{"formula": "Nb2CoNi", "sg": "Pmmm", "xc": "PET-OMat-S (machine-learned potential)", "remark": "without LO-TO splitting", "highest-frequency Γ mode without LO–TO splitting [cm-1]": 264}
{"formula": "orthorhombic OsNbO4", "sg": "#65", "xc": "MACE-MPA-0 (machine-learned potential)", "remark": "without LO-TO splitting", "highest-frequency Γ mode without LO–TO splitting [cm-1]": 599}
{"formula": "cubic AuIn2Sb", "sg": "#216", "xc": "MACE-MPA-0 (machine-learned potential)", "remark": "without LO-TO splitting", "highest-frequency Γ mode without LO–TO splitting [cm-1]": 90}
{"formula": "diamond cubic Sn", "case": "(001) biaxial strain, ε∥ = +1.5%, ε⊥ = 0", "xc": "PET-OMat-S (machine-learned potential)", "remark": "without LO-TO splitting", "highest-frequency Γ mode without LO–TO splitting [cm-1]": 172, "measured": "Sn (diamond cubic (alpha-Sn), Fd-3m): highest zone-centre phonon = 198 cm⁻¹ (film, 300 K, Raman spectroscopy)"}